Calculated properties

With DFT (LDA), we obtain for rock-salt InN (Fm-3m) (-1.5% biaxial strain in the (001) plane) a V/N of 12.1 Å³/atom. Experiment gives unstrained InN (P63mc) a volume of 15.39 Å³/atom (diffraction).

Calculations on Pb4S3Se (R-3m) (-3% biaxial strain in the (0001) plane) with DFT-PBEsol yield a V/N of 25.6 Å³/atom.

Calculations on Al<sub>5</sub>GaSb<sub>6</sub> (Pm) with DFT-PBEsol yield a V/N of 29.2 Å³/atom.

Calculations on gamma-MoC (at 10 GPa) with DFT-PBE yield a V/N of 10.1 Å³/atom.

With DFT-PBE, we obtain for Zn<sub>2</sub>MnLa (P4/mmm) (NM calculation) a V/N of 18.2 Å³/atom.

Calculations on In<sub>4</sub>Te<sub>2</sub>SeS (P3m1) (uniaxially strained by +0.5% along [11-20]) with PET-OMat-S+D3(BJ) (machine-learned potential) yield a V/N of 31.6 Å³/atom.

Calculations on Pd<sub>4</sub>GeSi (P-6) with DFT-PBEsol yield a V/N of 14.3 Å³/atom.

With PET-OMat-S (machine-learned potential), we obtain for Zn<sub>2</sub>Hg<sub>2</sub>S<sub>3</sub>Se (P3m1) a V/N of 24.3 Å³/atom.

With EAM (force field), we obtain for Ni<sub>9</sub>Mo<sub>2</sub>Ti (R3m) (uniaxially strained by +1% along [0001]) a V/N of 12.0 Å³/atom.

With rev-vdW-DF2, we obtain for HgPbS2 (P-6m2) a V/N of 32.5 Å³/atom.

With DFT-PBE, we obtain for Al<sub>2</sub>Ga<sub>2</sub>InSb<sub>5</sub> (R3m) ((0001) in-plane biaxial strain of +2%) a V/N of 32.3 Å³/atom.

Calculations on Al<sub>4</sub>PbCaTe<sub>8</sub> (P422) with PET-MAD-S 1.6 (machine-learned potential) yield a V/N of 32.3 Å³/atom.

Calculations on HgZnSTe (Pmm2) with DFT-PBEsol yield a V/N of 26.4 Å³/atom.

Calculations on Ca2BiTaO6 (I4/m) with MACE-MPA-0 (machine-learned potential) yield a V/N of 14.6 Å³/atom.

With DFT-PBE, we obtain for Al<sub>2</sub>LuLaO<sub>6</sub> (Imm2) a V/N of 10.7 Å³/atom.

Calculations on Ga<sub>3</sub>PAs<sub>2</sub> (Cm) (Cm site ordering, fraction of unlike pairs = 50%) with DFT-PBEsol yield a V/N of 21.8 Å³/atom.

With DFT-PBEsol, we obtain for InCu<sub>2</sub>LuO<sub>4</sub> (P-3m1) a V/N of 14.2 Å³/atom.

Calculations on Cs2PbHgBr6 (P4/mmm) (at 1.5 GPa) with DFT-PBE yield a V/N of 37.5 Å³/atom.

With SevenNet-0 (machine-learned potential), we obtain for Al<sub>2</sub>AsSb (P3m1) a V/N of 26.7 Å³/atom.

Calculations on NbTi<sub>2</sub>Hf<sub>3</sub>N<sub>6</sub> (Amm2) (uniaxially strained by +3% along [100]) with DFT-PBEsol yield a V/N of 10.9 Å³/atom.

With DFT-PBE, we obtain for ScZn3C2 (P6/mmm) a V/N of 12.5 Å³/atom.

With CHGNet 0.3.0 (machine-learned potential), we obtain for fluorite-type CoSi<sub>2</sub> (Fm-3m) a V/N of 12.9 Å³/atom. Experiment gives CoSi2 (Fm-3m) a volume of 12.87 Å³/atom (diffraction).

Calculations on BiPO<sub>4</sub> (Cmmm) with MACE-MPA-0 (machine-learned potential) yield a V/N of 12.1 Å³/atom. When BiPO4 (P21/m) is measured, the volume is 13.44 Å³/atom (diffraction).

With rSCAN, we obtain for antifluorite Li<sub>2</sub>Te (Fm-3m) a V/N of 23.2 Å³/atom. In experiments on it, the volume is 22.93 Å³/atom (diffraction).